DFT results

Task: estimate the r²SCAN+rVV10 result for PbLaBiO6 (P312).
Answer: volume 15.5 Å^3/atom

Q: What does r²SCAN give for Mg3Rh8Tl4Sn3 (I4/mmm)?
A: The formation energy per atom is -0.43 eV per atom.

Q: What does r²SCAN give for TlSbF6 (R-3)?
A: The hole effective mass in the heaviest direction is 7.01 mₑ, the splitting between the top two valence bands at the VBM is 1.52 eV, the minimum energy separation to the next conduction band for states near the CBM is 2.79 eV and the minimum VB1–VB2 splitting over states near the VBM is 1.40 eV.

Task: estimate the r²SCAN+rVV10 result for MgInBr3 (Pnma).
Answer: volume 28.2 Å^3/atom
As measured, it has a volume of 28.69 Å³/atom (diffraction).

Task: estimate the HSE result for Sn8IF31 (P4mm).
Answer: computed band gap with SOC 2.05 eV

Task: estimate the r²SCAN+rVV10 result for the SnPtAc(010) surface (P2_1/c, no. 14).
Answer: electron work function 3.32 eV

Task: estimate the DFT code (PBE) result for Ir on BO2-ended BaZrO3 at −2% strain, with Ti in its skin.
Answer: dead-layer equivalent oxide thickness 0.472 Å of SiO₂ and interfacial work of separation 2.75 J m⁻²

Q: What does r²SCAN+rVV10 give for InMo2Ta7 (P4/nmm, no. 129)?
A: The ρ_calc is 14.62 g/cm3, the crystal binding energy relative to isolated atoms is 7.35 eV per atom and the density of states at the Fermi level is 0.83 per eV per atom.

Task: estimate the GGA-PBE result for the MoC gate on 2.2 nm of HfO2 over 1 nm of SiO2 with a capping plane containing 2 Y and a contact plane containing 2 Ta and 2 Ti.
Answer: interfacial work of separation 5.25 J m⁻²

Task: estimate the r²SCAN result for the (010) surface of YPd (Cmcm).
Answer: r2SCAN E_ads(CH4, molecular) -0.13 eV

Q: What does r²SCAN give for pyrite-type SnO2 (Pa-3, no. 205)?
A: The volume is 11.1 Å^3/atom.
Experimentally, SnO2 (P42/mnm) has a volume of 11.92 Å³/atom (diffraction).

Q: What does VASP (LDA) give for In knocked out of InSb?
A: The activation barrier for pair recombination is 0.522 eV and the relaxation volume of the pair is -20.2 Å^3.

Task: estimate the DFT code (PBEsol) result for Si: silicon with 3 As added and 2 Si removed, in charge state +2, structure a739fc.
Answer: total energy change from the initial state -0.55 eV

Task: estimate the GGA-PBE result for Pt3Na (Pm-3m, no. 221).
Answer: ρ_calc 15.94 g/cm3, crystal binding energy relative to isolated atoms 4.51 eV per atom and density of states at the Fermi level 0.68 per eV per atom

Task: estimate the r²SCAN+rVV10 result for the BiAuCa(100) surface (F-43m, no. 216).
Answer: electron work function 3.65 eV

Task: estimate the r²SCAN result for LiCl·H2O (Imma, no. 74).
Answer: computed Eg 6.08 eV

Task: estimate the r²SCAN result for ordered Cs0.6Li0.4F (I4/mmm, no. 139).
Answer: volume 18.8 Å^3/atom

Q: What does r²SCAN give for Ra2P2O7 (Pnma)?
A: The magnetic moment per atom is 0.00 μ_B/atom.

Task: estimate the r²SCAN result for YAlGeO5 (Pbam).
Answer: hydrogenic donor binding energy 72.16 meV, effective donor Bohr radius aD 8.7 Å and ε_static (point-charge screening) 11.4

Task: estimate the r²SCAN result for In2CaO4 (Fd-3m, no. 227).
Answer: ρ_calc 5.55 g/cm3, signed distance to the hull of all other phases (positive above) 16 meV atom⁻¹ and crystal binding energy relative to isolated atoms 4.85 eV per atom

Q: What does r²SCAN+rVV10 give for Ba4SbI5 (Immm, no. 71)?
A: The ρ_calc is 4.54 g/cm3, the signed distance to the hull of all other phases (positive above) is 37 meV atom⁻¹ and the crystal binding energy relative to isolated atoms is 3.78 eV per atom.

Task: estimate the VASP (PBEsol) result for CuGaSe2 doped to 10^20.7 cm⁻³ with zinc, grown at 950 °C in 10^−2 bar of hydrogen with anion and copper shares of 1 and 1 respectively, and subsequently annealed at 400 °C.
Answer: log₁₀ of the valence-band hole concentration in cm⁻³ 21.07, acceptor binding energy 0.0408 eV, decimal logarithm of the compensation charge density in cm⁻³ 20.16 and supersaturation Δμ -0.307 eV

Q: What does r²SCAN+rVV10 give for MgLiI3 (P-31m, no. 162)?
A: The ρ_calc is 4.04 g/cm3, the signed distance to the hull of all other phases (positive above) is 69 meV atom⁻¹ and the crystal binding energy relative to isolated atoms is 2.77 eV per atom.

Q: What does r²SCAN+rVV10 give for AuCuBa (P6_3/mmc, no. 194)?
A: The volume is 25.9 Å^3/atom.

Task: estimate the r²SCAN+rVV10 result for the SnPa3B(100) surface (Pm-3m, no. 221).
Answer: surface energy 1.43 J m⁻²

Q: What does r²SCAN+D4 give for NOF (R-3m, no. 166)?
A: The volume is 15.0 Å^3/atom.

Task: estimate the HSE result for TaCs3S4 (I-43m, no. 217).
Answer: computed smallest direct gap 3.68 eV

Q: What does r²SCAN give for GaInZnO4 (R3m, no. 160)?
A: The modulus of rigidity is 63 GPa and the Young's modulus is 170 GPa.

Q: What does r²SCAN+rVV10 give for PtSrBaK (P3m1, no. 156)?
A: The volume is 48.5 Å^3/atom.

Task: estimate the RPBE result for KVO3·H2O (Pna2_1, no. 33) (compare: mixture).
Answer: RPBE band gap 2.90 eV

Task: estimate the effective-mass theory with HSE06 parameters result for silicon doped with 3×10¹³ cm⁻³ of gallium at a strain of +0.52%.
Answer: r_rms 2.48 nm

Q: What does r²SCAN+rVV10 give for MgSnI4 (C2/m)?
A: The volume is 37.7 Å^3/atom.